According to HSE06+D3(BJ), C7H11NO5 in #2 (uniaxial [010] strain of -1%) has an atomic volume of 8.8 Å³ per atom. In experiments on unstrained C7H11NO5 (P-1), the volume is 9.05 Å³/atom (295 K, diffraction). At the rev-vdW-DF2 level, PdNb2Se6 in C2/m (-0.75% biaxial strain in the (100) plane) shows an atomic volume of 21.4 Å³ per atom. At the DFT (r2SCAN) level, PbZn3Te4 in I-42m shows a second-order elastic constant C11 of 54.78 GPa, a second-order elastic constant C12 of 35.29 GPa, a second-order elastic constant C13 of 35.41 GPa, a second-order elastic constant C33 of 50.14 GPa and a second-order elastic constant C44 of -2.32 GPa. According to HISS+SOC, AgInPb5 in #123 has a density of states within about 0.2 eV of the Fermi energy of 0.383 states/eV per atom.